Computed values

alpha-ZnSO4, As_O center (site 2 of 3), 3.12% As; SCAN0; calculated electronic gap between occupied and empty levels: 3.453 eV; total spin magnetic moment of the cell: 1 μB; largest local spin magnetic moment μ_spin: 0.439 μB
VS (P-6m2), Ti substituting for V, 1 in 18; r²SCAN; average DOS within approximately ±0.4 eV of the Fermi level: 0.697 states/eV per atom
ZrIr4Sn6 (I-42m), (001) face, 4.8 Å film; SOGGA (remark: doubtful: it includes the strain energy of another functional's geometry); γ_surf: 1.4 J/m2
AgPt3Au4Al8 (P1); HSE06; average DOS within approximately ±0.4 eV of the Fermi level: 0.159 states/eV per atom
NdAlSi2 (P-3m1); r²SCAN; net spin moment: 0.8 μ_B/atom
AgCd2GaSe4 (I-42m), (100) face, 9.0 Å film; HSE06; γ_surf: 0.5 J/m2
Ti2NbGe2 (P4/mbm), neutral Nb_Ti center, 40-atom cell; r²SCAN; average DOS within approximately ±0.4 eV of the Fermi level: 0.480 states/eV per atom
NbWMo2Te8 (P-6m2); r²SCAN; average DOS within approximately ±0.4 eV of the Fermi level: 0.295 states/eV per atom
CuAsO2 (C2); PBEsol+D3(BJ) (remark: doubtful: it includes the strain energy of another functional's geometry); formation energy: -0.8 eV per atom
Nb2B3 (Cmcm), (001) face, 7.8 Å film; optPBE-vdW; workfunction: 4.4 eV
GdFe2B2 (I4/mmm), (101) face, 10.0 Å film; HSEsol (remark: doubtful: it includes the strain energy of another functional's geometry); γ_surf: 2.3 J/m2
LuNiPb (P-62m); HSE06; formation energy: -0.5 eV per atom
FeIr3Ga2 (P4/mmm), (101) face, 8.5 Å film; r²SCAN; calculated electronic band gap: 0.0 eV
HfTiB4 (I-4m2), (100) surface, 4.8 Å film; r²SCAN; average nearest-neighbour interatomic distance: 1.954 angstrom; slab thickness between the outermost nuclei: 3.340 angstrom; minimum interatomic distance: 1.706 angstrom
SrS2O (Aea2); HSE06 (remark: doubtful: it includes the strain energy of another functional's geometry); ΔH_mix relative to SrS3 (Aea2) and SrO3 (Aea2): 76.01 meV/atom
SnGe2Te3 (Cm), neutral Vac_Te center (site 1 of 6), 36-atom cell, from the pure elements; HSE06 (remark: doubtful: it includes the strain energy of another functional's geometry); formation energy: 2.0 eV
AgZnCdGaTe4 (Pm); r²SCAN; cell volume per atom: 31 Å³ per atom
CrFeCo2 (I-4m2); GGA-PBEsol (remark: doubtful; without LO-TO splitting); ω_max(Γ): 262 cm-1
Ni2Cu (I41/amd), (001) face, 15.7 Å film; HISS (remark: doubtful); workfunction: 4.1 eV
Y3Ag2Al (P-3m1), (10-10) face, 17.5 Å film; GGA-PBEsol; workfunction: 3.1 eV
MgZrIrAl (F-43m), Ga substituting for Al, 25% Ga; DD-r2SCANH; calculated widest band gap in the vicinity of the Fermi level: 1.343 eV; calculated electronic gap between occupied and empty levels: 1.343 eV
Ga2TeSe (P-1), neutral Vac_Te center (site 2 of 2), 32-atom cell; HSE06+D3(BJ); calculated widest band gap in the vicinity of the Fermi level: 0.531 eV; calculated electronic gap between occupied and empty levels: 0.531 eV; vs measured: GaTe0.5Se0.5 (alloy, monoclinic, C2/m): band gap 1.8 eV (nanostructure, photoluminescence)
Ga5NP3As (R3m), (11-20) surface, 3.8 Å film; r²SCAN; ionization energy: 5.9 eV
Rb4Cd2PbSn (Amm2); r²SCAN; bulk modulus K: 13 GPa